ordered Hf0.5Zr0.5 in P-6m2 by PET-MAD-S 1.6 (machine-learned potential) (remark: without LO-TO splitting) => ω_max(Γ) 136 cm⁻¹
In3GaSe3S in P3m1, -2.4% biaxial strain in the (0001) plane, other dimensions held by PBE+D3(BJ) => mean nearest-neighbour distance 2.557 Å, shortest S–neighbor distance in the first coordination shell 2.519 Å, first-shell S bond distance (max.) 2.519 Å
LiCrPBr in P3m1, +4.5% biaxial strain in the (0001) plane, other dimensions held by SevenNet-l3i5 (machine-learned potential) => E_strain 25.11 meV/atom, mean in-plane stress σ∥ (positive = tensile) 4.447 GPa
ordered Sc0.5Ga0.5N in R-3m, +0.5% biaxial strain in the (0001) plane by DFT (PBE) => lattice constant a 3.158 Å, unit-cell edge length c 14.92 Å, theoretical density 5.519 g/cm³, mean nearest-neighbour distance 2.195 Å, shortest Sc–neighbor distance in the first coordination shell 2.231 Å, first-shell Sc bond distance (max.) 2.231 Å
hexagonal-diamond Ge in P63/mmc, +1.2% shear strain between [11-20] and [0001] by Tersoff (force field) (remark: without LO-TO splitting) => ω_max(Γ) 333 cm⁻¹ [experiment: unstrained Ge (4-layer polytype, P63/mmc): highest zone-centre phonon 299 cm⁻¹ (powder, Raman)]
Ca2TiSnO6 in Pmm2 by DFT (PBE) => wavenumber of the lowest-lying optical phonon at the Brillouin zone centre (negative if imaginary) 53.55 cm⁻¹, ⟨ε∞⟩ 4.557, mean long-wavelength refractive index 2.135
LaIn2N3 in P-3m1 by DFT (PBEsol) => bulk modulus B 152 GPa
tetragonal perovskite PbTiO3, +3% biaxial strain in the (110) plane by DFT (PBEsol) (remark: doubtful) => unit-cell edge length c 4.316 Å [experiment: unstrained PbTiO3 (P4mm): a = 3.904, c = 4.157 Å (295 K, experimental ambient value quoted from Joseph et al.)]